Simulation summary

1. Ag2BaO2 (space group I4_1/amd): r²SCAN average volume per atom 18.5 Å³/atom
2. C2NbTa (space group P-6m2), pressure: 20 GPa: r²SCAN average volume per atom 10.6 Å³/atom
3. TlIn4I5 (space group R-3m): r²SCAN average volume per atom 42.7 Å³/atom
4. GeIr8 (space group I4/mmm), (110)-plane biaxial strain: +3%: PET-OMat-S (machine-learned potential) average volume per atom 14.9 Å³/atom
5. BaCu4P2 (space group R-3m), (0001)-plane biaxial strain: -2%: PET-OMat-S (machine-learned potential) average volume per atom 16.4 Å³/atom
6. Bi2GaIn (space group P3m1): MACE-MPA-0 (machine-learned potential) average volume per atom 35.9 Å³/atom
7. eta2-AlCu, (001)-plane biaxial strain: +0.75%: BLYP average volume per atom 14.8 Å³/atom; vs measured: unstrained AlCu (C2/m): volume 14.03 Å³/atom (diffraction)
8. YUO4 (space group P4/mmm), +1.6% biaxial strain in the (001) plane: r²SCAN average volume per atom 12.9 Å³/atom
9. GaHfTi3Zr3 (space group P3m1): SOGGA average volume per atom 19.0 Å³/atom
10. β-SeSn (space group Cmcm): rev-vdW-DF2 average volume per atom 26.8 Å³/atom; vs measured: SeSn (Fm-3m): volume 27.27 Å³/atom (diffraction)
11. Cs2SSr2Te2 (space group C2/m): r²SCAN average volume per atom 47.0 Å³/atom
12. AgCu2PSe4 (space group I-42m): HSE06 average volume per atom 22.1 Å³/atom